First-principles data

FrCs2Ag3Sb2 (#166)
functional: PET-MAD-S 1.6 (machine-learned potential)
stiffness matrix element C44: 8.07 GPa
Poisson's ratio (Voigt–Reuss–Hill average): 0.340
polycrystalline P-wave velocity: 2.078 km/s
polycrystalline transverse sound velocity: 1.024 km/s
θD from elastic constants: 101.9 K

Al2PAs (P4/mmm)
functional: PET-MAD-S 1.6 (machine-learned potential)
stiffness matrix element C44: 54.15 GPa
Poisson's ratio (Voigt–Reuss–Hill average): 0.242
polycrystalline P-wave velocity: 6.730 km/s
polycrystalline transverse sound velocity: 3.928 km/s
θD from elastic constants: 502.0 K

As2Se3 (#164)
functional: MACE-MPA-0+D3(BJ) (machine-learned potential)
stiffness matrix element C44: 21.14 GPa
Poisson's ratio (Voigt–Reuss–Hill average): 0.300
measured: As2Se3 (amorphous): Poisson's ratio = 0.29

FeNiAs (#189)
functional: SevenNet-0 (machine-learned potential)
stiffness matrix element C44: 8.23 GPa
Poisson's ratio (Voigt–Reuss–Hill average): 0.431
polycrystalline P-wave velocity: 3.995 km/s
polycrystalline transverse sound velocity: 1.388 km/s
θD from elastic constants: 202.6 K

L12 HfIr3, 2 GPa
functional: HISS+SOC
stiffness matrix element C44: 258.2 GPa
Poisson's ratio (Voigt–Reuss–Hill average): 0.246
polycrystalline P-wave velocity: 5.348 km/s
polycrystalline transverse sound velocity: 3.103 km/s
θD from elastic constants: 416.0 K

Ga7As3Sb4 (#146)
functional: PET-MAD-S 1.6 (machine-learned potential)
stiffness matrix element C44: 30.85 GPa
Poisson's ratio (Voigt–Reuss–Hill average): 0.239
empirically predicted hardness HV: 5.239 GPa
polycrystalline P-wave velocity: 4.309 km/s
polycrystalline transverse sound velocity: 2.524 km/s
θD from elastic constants: 280.8 K

Cd2Hg2SeTe3 (#156)
functional: DFT (PBEsol)
stiffness matrix element C44: 11.31 GPa
Poisson's ratio (Voigt–Reuss–Hill average): 0.361
polycrystalline P-wave velocity: 2.977 km/s
polycrystalline transverse sound velocity: 1.387 km/s
θD from elastic constants: 145.0 K

Ru2Ni3PtAl6 (#123)
functional: PET-OMat-S (machine-learned potential)
stiffness matrix element C44: 99.32 GPa
Poisson's ratio (Voigt–Reuss–Hill average): 0.293
polycrystalline P-wave velocity: 5.990 km/s
polycrystalline transverse sound velocity: 3.240 km/s
θD from elastic constants: 457.2 K

Pb2Be2S3Se (#160)
functional: MACE-MPA-0+D3(BJ) (machine-learned potential)
remark: doubtful: it relaxed to a cell whose proportions differ from the given one's by over 8%
stiffness matrix element C44: 4.29 GPa
Poisson's ratio (Voigt–Reuss–Hill average): 0.348

CdScPS (#160), with the lattice vectors of CdInPS
functional: PET-OMAD-S (machine-learned potential)
stiffness matrix element C44: 8.36 GPa
Poisson's ratio (Voigt–Reuss–Hill average): 0.419
polycrystalline P-wave velocity: 4.625 km/s
polycrystalline transverse sound velocity: 1.724 km/s
θD from elastic constants: 198.9 K

Ni5CuIn9 (#157)
functional: PET-OMat-S (machine-learned potential)
stiffness matrix element C44: 45.58 GPa
Poisson's ratio (Voigt–Reuss–Hill average): 0.289
polycrystalline P-wave velocity: 4.142 km/s
polycrystalline transverse sound velocity: 2.255 km/s
θD from elastic constants: 283.6 K

RbKPb2P2 (P3m1)
functional: PET-MAD-S 1.6 (machine-learned potential)
stiffness matrix element C44: 18.94 GPa
Poisson's ratio (Voigt–Reuss–Hill average): 0.241
polycrystalline P-wave velocity: 3.072 km/s
polycrystalline transverse sound velocity: 1.795 km/s
θD from elastic constants: 186.4 K

YInCO (#186)
functional: SevenNet-l3i5 (machine-learned potential)
stiffness matrix element C44: 38.21 GPa
Poisson's ratio (Voigt–Reuss–Hill average): 0.304
polycrystalline P-wave velocity: 5.405 km/s
polycrystalline transverse sound velocity: 2.869 km/s
θD from elastic constants: 379.9 K

IrGe2 (#225)
functional: DFT (PBEsol)
stiffness matrix element C44: 28.47 GPa
Poisson's ratio (Voigt–Reuss–Hill average): 0.423
polycrystalline P-wave velocity: 4.219 km/s
polycrystalline transverse sound velocity: 1.544 km/s
θD from elastic constants: 202.4 K

CrPd5Cu2 (I4/mmm)
functional: MACE-MPA-0 (machine-learned potential)
remark: not the ground state
stiffness matrix element C44: 91.17 GPa
Poisson's ratio (Voigt–Reuss–Hill average): 0.335
polycrystalline P-wave velocity: 4.604 km/s
polycrystalline transverse sound velocity: 2.296 km/s
θD from elastic constants: 314.9 K

TiAuB (#164)
functional: MACE-MPA-0 (machine-learned potential)
stiffness matrix element C44: 10.84 GPa
Poisson's ratio (Voigt–Reuss–Hill average): 0.322

Pd2AgSn (P4/mmm)
functional: MACE-MPA-0 (machine-learned potential)
stiffness matrix element C44: 38.85 GPa
Poisson's ratio (Voigt–Reuss–Hill average): 0.352
polycrystalline P-wave velocity: 3.823 km/s
polycrystalline transverse sound velocity: 1.828 km/s
θD from elastic constants: 235.8 K

HfRh4Ag2Si (#123), with the lattice vectors of HfRh4Zn2Si
functional: MACE-MPA-0 (machine-learned potential)
stiffness matrix element C44: 106.3 GPa
Poisson's ratio (Voigt–Reuss–Hill average): 0.390
polycrystalline P-wave velocity: 5.546 km/s
polycrystalline transverse sound velocity: 2.352 km/s
θD from elastic constants: 326.6 K

SrCu2GeSe4 (#121)
functional: DFT (PBEsol)
stiffness matrix element C44: 12.53 GPa
Poisson's ratio (Voigt–Reuss–Hill average): 0.374
polycrystalline P-wave velocity: 3.493 km/s
polycrystalline transverse sound velocity: 1.567 km/s
θD from elastic constants: 185.3 K
measured: SrCu2GeSe4 (Ama2): Debye temperature = 240 K (polycrystal, calorimetric, Cp/T against T^2)

Ce2MoO6 (#121)
functional: PET-OMat-S (machine-learned potential)
stiffness matrix element C44: 6.02 GPa
Poisson's ratio (Voigt–Reuss–Hill average): 0.409

ScSe (#194), with the lattice vectors of ScTe
functional: PET-OMat-S (machine-learned potential)
stiffness matrix element C44: 26.07 GPa
Poisson's ratio (Voigt–Reuss–Hill average): 0.185
polycrystalline P-wave velocity: 3.937 km/s
polycrystalline transverse sound velocity: 2.448 km/s
θD from elastic constants: 271.2 K

TiVGe (#139)
functional: MACE-MPA-0 (machine-learned potential)
stiffness matrix element C44: 78.07 GPa
Poisson's ratio (Voigt–Reuss–Hill average): 0.283
polycrystalline P-wave velocity: 6.359 km/s
polycrystalline transverse sound velocity: 3.500 km/s
θD from elastic constants: 469.5 K

Ag3NbS3Se (#160)
functional: PET-OMat-S (machine-learned potential)
stiffness matrix element C44: 16.54 GPa
Poisson's ratio (Voigt–Reuss–Hill average): 0.284
polycrystalline P-wave velocity: 3.038 km/s
polycrystalline transverse sound velocity: 1.669 km/s
θD from elastic constants: 181.2 K

Ti2MnPt2CuSn2 (#115)
functional: MACE-MPA-0 (machine-learned potential)
stiffness matrix element C44: 39.23 GPa
Poisson's ratio (Voigt–Reuss–Hill average): 0.363
polycrystalline P-wave velocity: 4.110 km/s
polycrystalline transverse sound velocity: 1.904 km/s
θD from elastic constants: 252.8 K

La2RhIn4Ge2 (#139)
functional: MACE-MPA-0 (machine-learned potential)
stiffness matrix element C44: 30.04 GPa
Poisson's ratio (Voigt–Reuss–Hill average): 0.275
polycrystalline P-wave velocity: 3.824 km/s
polycrystalline transverse sound velocity: 2.130 km/s
θD from elastic constants: 242.0 K

Rh4Co5Ni (#187)
functional: PET-OMat-S (machine-learned potential)
stiffness matrix element C44: 81.73 GPa
Poisson's ratio (Voigt–Reuss–Hill average): 0.284
polycrystalline P-wave velocity: 5.703 km/s
polycrystalline transverse sound velocity: 3.132 km/s
θD from elastic constants: 449.4 K

Fe5Si (P-62m)
functional: PET-OMat-S (machine-learned potential)
stiffness matrix element C44: 90.29 GPa
Poisson's ratio (Voigt–Reuss–Hill average): 0.171
polycrystalline P-wave velocity: 5.526 km/s
polycrystalline transverse sound velocity: 3.482 km/s
θD from elastic constants: 518.3 K

NbAu6Ni (P4/mmm)
functional: PET-OMat-S (machine-learned potential)
stiffness matrix element C44: 30.63 GPa
max. Γ phonon freq. (computed cell): 157.4 cm-1
Poisson's ratio (Voigt–Reuss–Hill average): 0.440

Mg2Hg2S3Te (#160)
functional: r2SCAN meta-GGA
stiffness matrix element C44: 12.96 GPa
Poisson's ratio (Voigt–Reuss–Hill average): 0.359
polycrystalline P-wave velocity: 3.748 km/s
polycrystalline transverse sound velocity: 1.759 km/s
θD from elastic constants: 196.7 K

CaLi4As2 (R-3m)
functional: SevenNet-0 (machine-learned potential)
stiffness matrix element C44: 21.18 GPa
Poisson's ratio (Voigt–Reuss–Hill average): 0.245
polycrystalline P-wave velocity: 5.156 km/s
polycrystalline transverse sound velocity: 2.995 km/s
θD from elastic constants: 376.4 K

Hf4V5 (#139)
functional: PET-OMat-S (machine-learned potential)
stiffness matrix element C44: 14.57 GPa
Poisson's ratio (Voigt–Reuss–Hill average): 0.440
polycrystalline P-wave velocity: 3.567 km/s
polycrystalline transverse sound velocity: 1.166 km/s
θD from elastic constants: 152.3 K

SrPbW2S8 (#82)
functional: PET-MAD-S 1.6 (machine-learned potential)
stiffness matrix element C44: 13.03 GPa
Poisson's ratio (Voigt–Reuss–Hill average): 0.349
polycrystalline P-wave velocity: 3.407 km/s
polycrystalline transverse sound velocity: 1.639 km/s
θD from elastic constants: 185.8 K